{"formula": "GaAlBAs3", "sg": "P3m1", "case": "+2% biaxial strain in the (11-20) plane", "xc": "PBEsol", "remark": "without LO-TO splitting", "highest Γ-point phonon frequency [cm^-1]": 597}
{"formula": "γ-titanium aluminide", "xc": "PET-MAD-S 1.6 (machine-learned potential)", "remark": "without LO-TO splitting", "highest Γ-point phonon frequency [cm^-1]": 334}
{"formula": "marcasite-type RuAs2", "sg": "Pnnm", "case": "at 6 GPa", "xc": "PBEsol", "remark": "without LO-TO splitting", "highest Γ-point phonon frequency [cm^-1]": 320}
{"formula": "sodium (Na)", "sg": "P63/mmc", "xc": "PET-OMAD-S (machine-learned potential)", "remark": "without LO-TO splitting", "highest Γ-point phonon frequency [cm^-1]": 135}
{"formula": "D022 NbPd3", "sg": "I4/mmm", "xc": "PBEsol", "remark": "without LO-TO splitting", "highest Γ-point phonon frequency [cm^-1]": 211}
{"formula": "carbon (C)", "sg": "Fd-3m", "xc": "PBEsol", "remark": "without LO-TO splitting", "highest Γ-point phonon frequency [cm^-1]": 1306, "expt.": "highest zone-centre phonon = 1332 cm⁻¹ (diamond, single crystal, Raman)"}
{"formula": "alpha-Zr", "sg": "P63/mmc", "case": "at 6 GPa", "xc": "PET-OMAD-S (machine-learned potential)", "remark": "without LO-TO splitting", "highest Γ-point phonon frequency [cm^-1]": 186}
{"formula": "CsCl-type RhIn", "sg": "Pm-3m", "xc": "PBEsol", "remark": "without LO-TO splitting", "highest Γ-point phonon frequency [cm^-1]": 179}
{"formula": "Heusler HfPd2Al", "sg": "Fm-3m", "case": "at 4 GPa", "xc": "PBEsol", "remark": "without LO-TO splitting", "highest Γ-point phonon frequency [cm^-1]": 253}
{"formula": "hcp yttrium", "case": "+1% isotropic strain within the (0001) plane", "xc": "r2SCAN", "remark": "without LO-TO splitting", "highest Γ-point phonon frequency [cm^-1]": 160}
{"formula": "NaMoO2", "sg": "R-3m", "xc": "PBEsol", "remark": "without LO-TO splitting", "highest Γ-point phonon frequency [cm^-1]": 635}
{"formula": "hawleyite (cadmium sulphide)", "case": "under 2 GPa", "xc": "PBE", "remark": "without LO-TO splitting", "highest Γ-point phonon frequency [cm^-1]": 230, "expt.": "CdS (F-43m): highest zone-centre phonon = 246 cm⁻¹ (film, 4.1 nm, 100 K, in situ resonant Raman)"}
{"formula": "fluorite-type PtAl2", "sg": "Fm-3m", "xc": "PET-OMAD-S (machine-learned potential)", "remark": "without LO-TO splitting", "highest Γ-point phonon frequency [cm^-1]": 295}
{"formula": "RuRhAl2", "sg": "P4/mmm", "xc": "r2SCAN", "remark": "without LO-TO splitting", "highest Γ-point phonon frequency [cm^-1]": 353}
{"formula": "cubic SrF2", "sg": "Fm-3m", "case": "-3.6% biaxial strain in the (001) plane", "xc": "PBEsol", "remark": "without LO-TO splitting", "highest Γ-point phonon frequency [cm^-1]": 319, "expt.": "unstrained SrF2 (fluorite, Fm-3m): highest zone-centre phonon = 383 cm⁻¹ (300 K)"}
{"formula": "CaMg2Sb2", "sg": "P-3m1", "xc": "PBEsol", "remark": "without LO-TO splitting", "highest Γ-point phonon frequency [cm^-1]": 244}
{"formula": "TiTaNb2", "sg": "Fm-3m", "xc": "PBEsol", "remark": "without LO-TO splitting", "highest Γ-point phonon frequency [cm^-1]": 210}
{"formula": "cubic perovskite cesium calcium fluoride", "sg": "Pm-3m", "case": "under 6 GPa", "xc": "PBEsol", "remark": "without LO-TO splitting", "highest Γ-point phonon frequency [cm^-1]": 457}
{"formula": "antiperovskite Sc3InC", "xc": "PET-OMat-S (machine-learned potential)", "remark": "without LO-TO splitting", "highest Γ-point phonon frequency [cm^-1]": 429}
{"formula": "GaBAsSb", "sg": "R3m", "case": "+2.4% biaxial (0001) strain at constant perpendicular cell length", "xc": "PBEsol", "remark": "without LO-TO splitting", "highest Γ-point phonon frequency [cm^-1]": 594}
{"formula": "B2 rhodium aluminide", "sg": "Pm-3m", "xc": "PBEsol", "remark": "without LO-TO splitting", "highest Γ-point phonon frequency [cm^-1]": 290}
{"formula": "half-Heusler MgCuSb", "xc": "PET-OMAD-S (machine-learned potential)", "remark": "without LO-TO splitting", "highest Γ-point phonon frequency [cm^-1]": 218}
{"formula": "beta-tin", "sg": "I41/amd", "xc": "PBEsol", "remark": "without LO-TO splitting", "highest Γ-point phonon frequency [cm^-1]": 133, "expt.": "highest zone-centre phonon = 132.5 cm⁻¹ (β-Sn, Γ5 mode, neutron scattering)"}
{"formula": "Pb2MgS3", "sg": "P-3m1", "xc": "PET-OMAD-S (machine-learned potential)", "remark": "without LO-TO splitting", "highest Γ-point phonon frequency [cm^-1]": 299}